DFT results

According to GGA-PBE, GeBiInTe₄ [#119] (P = 6 GPa) has a mean atomic volume of 29 A^3/atom.
At the SevenNet-0 (machine-learned potential) level, WC-type MoN [#187] shows a mean atomic volume of 10 A^3/atom. Measurements on MoN (P63mc) find a volume of 10.01 Å³/atom (diffraction).
At the GGA-PBEsol level, Ti₄SiN₃ [#194] shows a mean atomic volume of 11 A^3/atom.
At the GGA-PBEsol level, ordered Sn₀.₅Ge₀.₅ZrO₄ [#115] shows a mean atomic volume of 11 A^3/atom.
According to GGA-PBEsol, NbNa₃O₈ [#121] has a mean atomic volume of 12 A^3/atom.
According to rigid-ion Morse (force field), Zn₅MgO₆ [#8] (under biaxial strain of -2.4% in the (001) plane) has a mean atomic volume of 11 A^3/atom.
According to GGA-PBEsol, Fe [#139] has a mean atomic volume of 10 A^3/atom. In the lab, Fe (Im-3m) shows a volume of 11.78 Å³/atom (298 K, diffraction).
According to BLYP+D3, ordered Mg₀.₅Zn₀.₅S₀.₇₅Se₀.₂₅ [#156] (under biaxial strain of +2.4% in the (10-10) plane) has a mean atomic volume of 23 A^3/atom.
At the PET-MAD-S 1.6 (machine-learned potential) level, NbTaCN [#123] (under biaxial strain of +1.2% in the (100) plane) shows a mean atomic volume of 11 A^3/atom.
At the GGA-PBEsol level, Cr₂Ta₅WN₈ [#12] shows a mean atomic volume of 10 A^3/atom.
According to DFT-LDA, TaSi [#65] has a mean atomic volume of 15 A^3/atom.
At the PW91 level, VTi₃Si₄ [#47] shows a mean atomic volume of 14 A^3/atom.
According to GGA-PBEsol, Sr2RuNbO6 [C2/m] (-0.8% biaxial strain in the (001) plane) has a mean atomic volume of 12 A^3/atom.
At the PBE+D3(BJ) level, In₂NP [#115] shows a mean atomic volume of 20 A^3/atom.
According to PET-MAD-S 1.6 (machine-learned potential), AlGaNSb [#8] has a mean atomic volume of 18 A^3/atom.
According to PET-OMAD-S (machine-learned potential), TaVS5 [I4mm] has a mean atomic volume of 31 A^3/atom.